NdB6 (Pm-3m), at 2.5 GPa | MACE-MPA-0 (machine-learned potential) | cell volume per atom 10 Å^3/atom [measured: NdB6 (Pm-3m) at ambient pressure: volume = 10.05 Å³/atom (diffraction)]
SiSn (P3m1) | GGA-PBE | cell volume per atom 28 Å^3/atom
Hf2ZrTiS8 (P2/m), -1% biaxial strain in the (001) plane | SevenNet-0+D3(BJ) (machine-learned potential) | cell volume per atom 20 Å^3/atom
SrHfSb2S2 (P4mm) | PET-MAD-S 1.6 (machine-learned potential) | cell volume per atom 24 Å^3/atom
WMoSSe3 (P3m1), -1% axial strain in the [11-20] direction | PBE+D3(BJ) | cell volume per atom 19 Å^3/atom
beta-quartz silicon dioxide, +1.2% biaxial strain parallel to (10-10) | PET-OMat-S (machine-learned potential) | cell volume per atom 14 Å^3/atom [measured: unstrained SiO2 (P6222): volume = 13.23 Å³/atom (diffraction)]
indium(III) arsenate (P3121) | r²SCAN | cell volume per atom 15 Å^3/atom
lanthanum yttrium oxide (P3m1), -1% biaxial strain parallel to (10-10) | GGA-PBE | cell volume per atom 15 Å^3/atom